Simulation summary

Ti₃S₅Se in P3m1 / r2SCAN+rVV10 (remark: doubtful: the gap is so narrow that the bands may be crossed or inverted) / theoretical energy band gap 0.0 eV
6R-tantalum diselenide / r2SCAN+D3(BJ) / volume 22 A^3/atom; vs measured: TaSe2 (P63/mmc): volume 21.58 Å³/atom (diffraction)
Lu₄SnSiS₂ in I-4m2 / DFT-r2SCAN / lowest zone-center optical phonon frequency (negative if imaginary) 60.39 cm-1
Na2InBiI6 in R3, -1% biaxial strain in the (0001) plane / DFT (LDA) / hole conductivity effective mass (directional harmonic mean) 0.466 m0
Hf₄PtGa in I422 / rSCAN / density of states N(E) averaged over approximately E_F ± 0.2 eV 0.945 states/eV per atom
HgBrI in Cmc2₁ / DFT-r2SCAN / median photon energy hν for optical transitions 5.957 eV
wurtzite zinc oxide, (10-10) biaxial strain, ε = +2.4% / DFT-PBEsol / volume 12 A^3/atom; vs measured: unstrained ZnO (P63mc): volume 11.90 Å³/atom (293 K, diffraction)
Pb₄Sn₂Te₃Se₃ in C2/m / PET-OMat-S (machine-learned potential) / volume 32 A^3/atom
V₈Au in I4/mmm / DFT-r2SCAN / volume 14 A^3/atom
K2SnI6 in P21/c / DFT-r2SCAN / m_e* 0.69 m0
Ta₃NbW₂Ru₂ in Pmm2 / DFT-r2SCAN / unit-cell parameter a 3.191 Å / lattice parameter b 6.383 Å / c-axis lattice parameter 6.395 Å / calculated density 15.37 g/cm3 / mean nearest-neighbour distance 2.760 Å
LaAuO₂ in P2/c / MACE-MPA-0+D3(BJ) (machine-learned potential) / lowest zone-center optical phonon frequency (negative if imaginary) 12.30 cm-1
MgAu₂SnSe₄ in I-4 / PBEsol+SOC / volume 26 A^3/atom
LuCuO₂ in R-3m / DFT-PBEsol / bulk modulus B 134 GPa
CaMgV₂O₇ in C2 / DFT-r2SCAN / bulk modulus B 87 GPa
manganese aluminum boride MAB phase, +2.4% biaxial (001) strain at constant perpendicular cell length / DFT-PBEsol / net magnetization 0.2 μB per atom